## Ba3Lu2O7 (I4/mmm)
r2SCAN meta-GGA results
V/N: 17 Å3/atom

## Y3NTe3 (P21/c)
r2SCANh results
V/N: 28 Å3/atom

## Mg3FeO4 (Pm-3m)
r2SCAN+U results
V/N: 10 Å3/atom

## tetragonal zirconium silicon selenide (P4/nmm)
r2SCAN meta-GGA results
V/N: 19 Å3/atom
measured: volume 18.30 Å³/atom (diffraction)

## monoclinic Bi₂CaO₄ (C2/m)
r2SCAN+rVV10 results
V/N: 17 Å3/atom

## HfMn (Fd-3m)
r2SCAN meta-GGA results
V/N: 18 Å3/atom

## Mo27N (I4/mmm), no spin
r2SCAN meta-GGA results
V/N: 15 Å3/atom

## cubic MnV₆Si (Pm3̄)
r2SCAN meta-GGA results
V/N: 13 Å3/atom

## orthorhombic ZrGd₂O₅ (Cmcm)
HSE06 hybrid DFT results
V/N: 16 Å3/atom

## triclinic RuSn₃Ti₁₆O₄₀ (P1)
r2SCAN meta-GGA results
V/N: 11 Å3/atom

## Sr-gehlenite (Al₂Sr₂SiO₇) (Cmm2)
HSE06 hybrid DFT results
V/N: 14 Å3/atom

## Ag3BiSe4 (P-1)
r2SCAN+rVV10 results
V/N: 24 Å3/atom

## Hf2TiN (Immm)
r2SCAN meta-GGA results
V/N: 16 Å3/atom

## orthorhombic GaY₃O₆ (Cmc2₁)
r2SCAN+rVV10 results
V/N: 13 Å3/atom

## cubic cobalt antimony sulfide (P2₁3)
r2SCAN meta-GGA results
V/N: 17 Å3/atom
measured: CoSbS (Pmn21): volume 17.15 Å³/atom (diffraction)

## cubic Cd₃Zr₃O (Fd3̄m)
r2SCAN meta-GGA results
V/N: 18 Å3/atom

## La2GaTe (Cmcm)
r2SCAN+rVV10 results
V/N: 31 Å3/atom

## orthorhombic InMg₂AgSe₄ (Pmn2₁)
r2SCAN+rVV10 results
V/N: 27 Å3/atom

## tetragonal ZrAsSe (P4/nmm)
r2SCAN+rVV10 results
V/N: 20 Å3/atom

## tetragonal YbSi₃ (I4/mmm)
r2SCAN meta-GGA results
V/N: 17 Å3/atom
measured: volume 17.10 Å³/atom (293 K, diffraction)

## tetragonal Pt₃₂Si₁₆F (P4/mmm), no spin
r2SCAN meta-GGA results
V/N: 15 Å3/atom

## rhombohedral GaW₅₆Ti₈ (R3m), no spin
r2SCAN meta-GGA results
V/N: 16 Å3/atom

## orthorhombic AlMgLa₃SrO₈ (Amm2)
HSE06 hybrid DFT results
V/N: 13 Å3/atom

## hexagonal Ag₅Sr (P6/mmm)
r2SCAN meta-GGA results
V/N: 22 Å3/atom
measured: volume 21.29 Å³/atom (diffraction)